First-principles data

crystal & space group & system & observed & functional & remark & mean atomic volume [A^3/atom] \\
\hline
NaAgO & I4/mmm & -2% uniaxial strain along [001] & unstrained NaAgO (I4/mmm): volume = 17.43 Å³/atom (diffraction) & PBE & - & 17.6 \\
CrNb₃N₄ & Imm2, orthorhombic & pressure: 12 GPa & - & PET-MAD-S 1.6 (machine-learned potential) & - & 9.8 \\
NiMnLa₂O₆ & Fm3̄m, cubic & - & - & PBE & - & 11.6 \\
BiTe & P-3m1 & +1.2% biaxial strain in the (0001) plane & unstrained BiTe (P-3m1): volume = 33.94 Å³/atom (diffraction) & PET-OMAD-S+D3(BJ) (machine-learned potential) & - & 31.9 \\
kotulskite (palladium monotelluride) & P6₃/mmc, hexagonal & - & volume = 21.17 Å³/atom (diffraction) & WC & - & 21.1 \\
Ni₃Pd₃Co₂Ge₈ & Pm, monoclinic & under biaxial strain of +0.8% in the (100) plane & - & PBE & - & 14.8 \\
TiZrSr₂O₆ & P4/mmm, tetragonal & pressure: 4 GPa & - & r2SCAN & - & 12.9 \\
Sc2YN3 & P-3m1 & - & - & PET-OMat-S (machine-learned potential) & - & 12.6 \\
K2NaCl3 & P-3m1 & +1.2% biaxial strain in the (0001) plane & - & r2SCAN+D3(BJ) & - & 27.3 \\
D022 niobium trialuminide & - & - & - & PBE & - & 16.0 \\
RbLaPdO3 & Imm2 & - & - & MACE-MPA-0 (machine-learned potential) & - & 16.4 \\
ordered RuGe₀.₂₅Si₀.₇₅ & R3, rhombohedral & - & - & PBEsol & - & 13.2 \\
Hf2N & P42/mnm & - & - & PBEsol & - & 15.2 \\
Al3As2Sb & P2/m & - & - & r2SCAN & - & 20.0 \\
tetragonal germanium(IV) oxide & - & pressure: 6 GPa & GeO2 (P42/mnm) at ambient pressure: volume = 9.26 Å³/atom (diffraction) & MACE-MPA-0 (machine-learned potential) & - & 9.5 \\
scandium orthotantalate & Cmmm, orthorhombic & pressure: 15 GPa & - & PBEsol & - & 11.1 \\
NbTiC & P3m1, trigonal & under biaxial strain of -1.5% in the (0001) plane & - & PET-OMAD-S (machine-learned potential) & - & 13.0 \\
BaAl2HfO6 & Imm2 & - & - & MACE-MPA-0 (machine-learned potential) & - & 11.3 \\
NaAlSi & P4/nmm & - & volume = 21.03 Å³/atom (diffraction) & PBEsol & - & 20.5 \\
FePt₂Co & I4̄m2, tetragonal & - & - & PBEsol & - & 13.2 \\
Zr₂LaKO₆ & I4̄2m, tetragonal & under biaxial strain of +3% in the (100) plane & - & PBEsol & - & 14.1 \\
Ba2SrZr3O9 & Cmmm & at 5 GPa & - & PBEsol & - & 14.1 \\
hcp copper & P6₃/mmc, hexagonal & under biaxial strain of +1.2% in the (112̄0) plane & unstrained Cu (Fm-3m): volume = 11.50 Å³/atom (diffraction) & GFN1-xTB (tight binding) & - & 14.1 \\
TaVO5 & I4mm & at 8 GPa & TaVO5 (Pnma) at ambient pressure: volume = 16.19 Å³/atom (diffraction) & PBE & - & 16.3 \\
dinickel silicide & Fm3̄m, cubic & - & Ni2Si (P63/mmc): volume = 10.22 Å³/atom (diffraction) & r2SCAN & - & 12.2 \\
O3-sodium chromium oxide & - & -2% axial strain in the [11̄00] direction & - & LDA & not the ground state & 9.6 \\
Cd₄S₂SeTe & R3m, rhombohedral & under biaxial strain of -1% in the (0001) plane & - & PBEsol & - & 27.5 \\
zirconium(IV) silicate & P4/nbm, tetragonal & - & ZrSiO4 (I41/amd): volume = 10.90 Å³/atom (diffraction) & PBE & - & 10.0 \\
Co2Ni6Si3Ge & P3m1 & at 15 GPa & - & rSCAN & - & 10.2 \\
CuAgO₄ & Amm2, orthorhombic & pressure: 2.5 GPa & - & PET-MAD-S 1.6 (machine-learned potential) & - & 10.2 \\
Hf3ZrSe8 & P-42m & - & - & r2SCAN & - & 23.7 \\
Sn6C5 & C2/m & - & - & PBEsol & - & 15.1 \\